Simulation summary

Task: estimate the BEEF-vdW result for intermetallic Y₃IrNi₂ (P4/mmm).
Answer: average volume per atom 19.9 Å3/atom

Q: What does GGA-PBEsol give for BeCd₂ZnSe₄ (beryllium cadmium zinc selenide) (R3m) (remark: without LO-TO splitting)?
A: The highest-frequency Γ mode without LO–TO splitting is 523 cm-1.

Task: estimate the HISS+SOC result for intermetallic WPt₂Cu (P4/mmm) (-1.5% biaxial strain in the (100) plane).
Answer: theoretical band gap 0.00 eV

Q: What does PET-OMat-S (machine-learned potential) give for MgZr₂N (magnesium zirconium nitride) (R3m) (remark: without LO-TO splitting)?
A: The highest-frequency Γ mode without LO–TO splitting is 505 cm-1.

Task: estimate the r²SCAN result for EuSi₂ (europium silicide) (P6/mmm) (remark: not the ground state).
Answer: average volume per atom 20.4 Å3/atom
Measurements on it find a volume of 21.24 Å³/atom (diffraction).

Task: estimate the EAM (force field) result for hcp Al (P63/mmc) (+0.8% uniaxial strain along [0001]).
Answer: energy difference ΔE with respect to the unstrained lattice 0.164 meV atom⁻¹ and uniaxial stress σ (positive in tension) 0.397 GPa

Q: What does r²SCAN give for β-Cu₃Ti (-1.5% uniaxial strain along [100])?
A: The mean density of states in a window of roughly ±0.2 eV centred on E_F is 0.612 states/eV per atom, the energy difference ΔE with respect to the unstrained lattice is 2.180 meV atom⁻¹ and the uniaxial stress σ (positive in tension) is -3.778 GPa.

Task: estimate the GGA-PBEsol result for BaSr₂Tl₄O₉ (barium strontium thallium oxide) (R32) (remark: doubtful: the gap is so narrow that the bands may be inverted).
Answer: electron effective mass m* 0.32 m₀

Task: estimate the PET-OMat-S+D3(BJ) (machine-learned potential) result for hexagonal delafossite CuScO₂ (+2% uniaxial strain along [0001]).
Answer: average volume per atom 12.8 Å3/atom
When unstrained CuScO2 (P63/mmc) is measured, the volume is 12.77 Å³/atom (100 K, diffraction).

Q: What does SevenNet-l3i5 (machine-learned potential) give for GaKSiSeS₃ (P1)?
A: The Hill-averaged shear modulus G_H is 7.70 GPa, the VRH Young's modulus is 20.77 GPa, the VRH Poisson's ratio is 0.349, the longitudinal acoustic velocity (polycrystalline average) is 3.556 km s⁻¹, the polycrystalline transverse sound velocity is 1.713 km s⁻¹ and the Debye temperature from elastic constants is 188.3 K.

Q: What does r²SCAN give for Na₂KPO₃S (Cm) (-0.5% biaxial strain in the (001) plane)?
A: The average volume per atom is 16.3 Å3/atom.

Task: estimate the r²SCAN result for intermetallic PtNi (R3̄m) (remark: without LO-TO splitting).
Answer: highest-frequency Γ mode without LO–TO splitting 232 cm-1

Task: estimate the rVV10 result for MnPSe₄ (P1̄).
Answer: average volume per atom 21.8 Å3/atom

Task: estimate the HSE result for Cu₃RbSSe (P3m1).
Answer: E_f -0.63 eV per atom

Task: estimate the DFT-LDA result for Cu2AlBSe4 (I-4) (remark: doubtful: it includes the strain energy of another functional's geometry).
Answer: E_f -0.35 eV per atom

Task: estimate the DFT-LDA result for Zn₂AsN₃ (Cmc2₁).
Answer: electron effective mass m* 0.20 m₀